First-principles data

| crystal | space group | system | measured | functional | remark | result |
|---|---|---|---|---|---|---|
| trigonal GaAlN$_2$ | P3m1, trigonal | +1.5% biaxial strain in the (0001) plane | - | B3LYP | - | calculated lowest direct bandgap 4.410 eV |
| tetragonal Ni$_6$MgAlC$_2$ | P4/mmm, tetragonal | +3% biaxial strain in the (001) plane | - | LAK | - | DOS within ~0.2 eV of E$_F$ 0.547 states/eV per atom |
| tetragonal TiNb$_2$CN$_2$ | I4mm, tetragonal | +0.8% uniaxial strain along [001] | - | PET-OMat-S (machine-learned potential) | - | E$_{strained}$ − E$_{unstrained}$ 0.982 meV per atom; uniaxial stress σ (positive in tension) 3.604 GPa |
| wurtzite boron nitride | - | +2% uniaxial strain along [11-20] | unstrained BN (F-43m): electronic permittivity 4.5 | DFT-PBE | - | relative permittivity ε$_r$ (electronic contribution, averaged over directions) 4.615 |
| cubic niobium mononitride | Fm$\bar{3}$m, cubic | - | - | r2SCAN+rVV10 | doubtful | DOS within ~0.2 eV of E$_F$ 0.428 states/eV per atom |
| SnSi5C6 | P3m1 | -2.4% biaxial strain in the (10-10) plane | - | HSE03 | - | calculated lowest direct bandgap 3.072 eV |
| germanium(II) sulfide | - | 2D form, on the lattice of SnS | - | DFT (LDA) | - | average nearest-neighbor distance 2.338 Å; thickness between the outermost atoms 2.368 Å; mean distance between the germanium site and the 5 closest atoms 2.751 Å |
| hexagonal CaSrPt$_2$O$_6$ | P$\bar{6}$m2, hexagonal | - | - | DFT-r2SCAN | - | volume 13.7 Å^3/atom |
| Ge5SiN8 | I-4 | - | - | DFT-PBEsol | - | a 6.774 Å; lattice parameter c 6.716 Å; density ρ 5.423 g/cm³; average nearest-neighbor distance 1.807 Å; smallest first-neighbour distance of germanium 1.834 Å; maximum distance from Ge to its first-shell neighbors 1.863 Å |
| CeMg$_2$ Laves phase | - | - | - | r2SCAN+rVV10 | - | net magnetization 0.40 μB per atom |
| rhombohedral Sc$_2$In$_2$AlN$_5$ | R3m, rhombohedral | +1.2% biaxial strain in the (0001) plane | - | PET-OMat-S (machine-learned potential) | - | volume 11.7 Å^3/atom |
| rhombohedral Mg$_2$AsCl | R3m, rhombohedral | - | - | revPBE | doubtful: the gap is so narrow that the bands may be crossed or inverted | calculated band-gap energy 0.14 eV |
| monoclinic GeSi$_5$N$_8$ | Pm, monoclinic | +1.12% shear strain between [001] and [010] | - | DFT-PBE | - | direction-averaged hole mass m$_h$ (harmonic mean) 1.103 m_0; E$_{strained}$ − E$_{unstrained}$ 0.402 meV per atom; shear component of the stress tensor 1.027 GPa |
| Heusler MoCo$_2$Si | - | - | - | SevenNet-l3i5 (machine-learned potential) | - | formation energy per atom -0.24 eV/atom |
| monoclinic Ag$_5$In$_4$Sn | Cm, monoclinic | +2% biaxial strain in the (010) plane | - | DFT-r2SCAN | - | maximum distance from In to its first-shell neighbors 3.891 Å; ε$_⊥$ (normal to the (010) plane) -1.686 % |
| Sn2Ge3SiN8 | C2/m | -0.8% uniaxial strain along [100] | - | MACE-MPA-0 (machine-learned potential) | - | volume 10.9 Å^3/atom |
| trigonal LaYSc$_2$O$_6$ | P$\bar{3}$m1, trigonal | - | - | RPBE | doubtful: it includes the strain energy of another functional's geometry | formation energy per atom -3.41 eV/atom |
| rhombohedral Ir$_4$Cd | R$\bar{3}$m, rhombohedral | +1.5% biaxial strain in the (0001) plane | - | PET-OMat-S (machine-learned potential) | - | volume 15.7 Å^3/atom |
| monoclinic SnGe$_3$Te$_4$ | Cm, monoclinic | -0.5% biaxial strain in the (001) plane | - | DFT (LDA) | - | calculated band-gap energy 0.43 eV |
| Ru3Cu | Pmm2 | - | - | PET-OMat-S (machine-learned potential) | - | lowest zone-centre optic mode frequency (negative when imaginary) 107.5 1/cm |
| BC2N | Pmm2 | -2.25% biaxial strain in the (100) plane | - | DFT-PBE | - | a 2.549 Å; b lattice parameter 2.509 Å; lattice parameter c 3.563 Å; density ρ 3.560 g/cm³; average nearest-neighbor distance 1.536 Å; smallest first-neighbour distance of carbon 1.523 Å |
| cubic elemental selenium | Pm$\bar{3}$m, cubic | at 1 GPa | Se (hexagonal, P3121) at ambient pressure: band gap 1.74 eV (300 K, direct) | DFT-PBE | - | calculated band-gap energy 0.00 eV |
| trigonal FeMn$_2$ | P$\bar{3}$m1, trigonal | - | - | rVV10 | doubtful | lowest zone-centre optic mode frequency (negative when imaginary) 126.4 1/cm |
| cubic tungstic oxide | - | - | WO3 (P21/c): smallest direct gap 3.5 eV (direct optical gap, photoelectrochemical) | HSEsol | - | calculated lowest direct bandgap 2.656 eV |
| 2H-copper scandium oxide | - | on the lattice of CuInO2 | unstrained CuScO2 (phase not stated): band gap 3.5 eV | GW (G₀W₀@PBE) | - | calculated band-gap energy 3.53 eV |
| Cu$_2$WS$_2$Se$_2$ | - | 2D form, -0.8% biaxial strain in its plane | - | GLLB-SC | - | direction-averaged hole mass m$_h$ (harmonic mean) 0.502 m_0 |
| monoclinic GeSi$_3$O$_8$ | C2/m, monoclinic | +1.5% biaxial strain in the (010) plane | - | DFT-PBE | - | a 8.708 Å; b lattice parameter 5.454 Å; lattice parameter c 4.365 Å; density ρ 4.564 g/cm³; average nearest-neighbor distance 1.784 Å; smallest first-neighbour distance of germanium 1.869 Å |
| InGaTe$_2$ | - | 2D form | - | PET-OMat-S (machine-learned potential) | - | lowest zone-centre optic mode frequency (negative when imaginary) 36.86 1/cm |
| orthorhombic Sr$_2$ZrTiO$_6$ | Amm2, orthorhombic | started as Amm2 | - | MACE-MPA-0 (machine-learned potential) | without LO-TO splitting | highest optical phonon frequency at Γ 770 1/cm |
| monoclinic GeSi$_2$N$_4$ | P2$_1$/m, monoclinic | +0.8% uniaxial strain along [001] | - | PBE0@PBE | - | calculated band-gap energy 5.67 eV |
| Sc6InN7 | R-3m | -2% uniaxial strain along [11-20] | - | optB88-vdW | - | calculated lowest direct bandgap 1.022 eV |
| trigonal Be$_3$ZnS$_2$Se$_2$ | P3m1, trigonal | - | - | DFT-PBEsol | - | calculated band-gap energy 2.95 eV |